compound & space group & system & theory & remark & result & expt. \\
\hline
rhombohedral GeBi6Te10 & R-3m & - & LDA & doubtful: it includes the strain energy of another functional's geometry & E_form -0.20 eV per atom & formation enthalpy = -0.1907 eV/atom (powder, 298 K, EMF of concentration cells) \\
rhombohedral CaZrN2 & R-3m & - & evGW0@r²SCAN & - & calculated smallest valence-to-conduction band gap at the same k-point 2.020 eV & - \\
orthorhombic Y2CuGe6 & Amm2 & - & PBEsol & - & density of states within about 0.2 eV of the Fermi energy 0.222 states/eV per atom & - \\
monoclinic Cd3ZnHg2O6 & C2/c & - & AK13 & doubtful & hole eff. mass (directional harmonic avg.) 1.246 m_e & - \\
monoclinic PdNiGe2 & P2_1/m & pressurized to 6 GPa & SevenNet-0 (machine-learned potential) & - & average volume per atom 14.5 Å³ per atom & - \\
hexagonal CsScS2 & P6_3/mmc & - & r²SCAN+SOC & - & average volume per atom 25.9 Å³ per atom & - \\
tetragonal FeCo3Al2 & P4/mmm & -0.5% uniaxial deformation along [001] & WC & doubtful & spin polarisation in the vicinity of the Fermi level 30.24 % & - \\
hexagonal MgIn2S4 & P6_3mc & +0.5% uniaxial deformation along [1-100] & rev-vdW-DF2 & - & average volume per atom 23.8 Å³ per atom & unstrained MgIn2S4 (Fd-3m): volume = 21.80 Å³/atom (diffraction) \\
tetragonal CoPt5Si3 & I-4m2 & - & PET-OMat-S (machine-learned potential) & - & elastic stiffness constant C44 55.49 GPa; Poisson's ratio ν_H in the Hill approximation 0.359; longitudinal sound speed in the polycrystalline material 4.630 km s⁻¹; polycrystalline transverse sound velocity 2.172 km s⁻¹; elastic-constant Debye temperature T_D 294.4 K & - \\
orthorhombic Ru3CuAl4 & Pmmm & - & PBEsol & - & average volume per atom 13.2 Å³ per atom & - \\
triclinic C14H14N4O6 & P-1 & pressurized to 4.5 GPa & rVV10 & - & electron effective mass 2.88 m_e & - \\
cubic UNi2In & Fm-3m & - & PBEsol & - & density of states within about 0.2 eV of the Fermi energy 1.501 states/eV per atom; Fermi-surface average of v_F 1.888 10⁵ m/s & - \\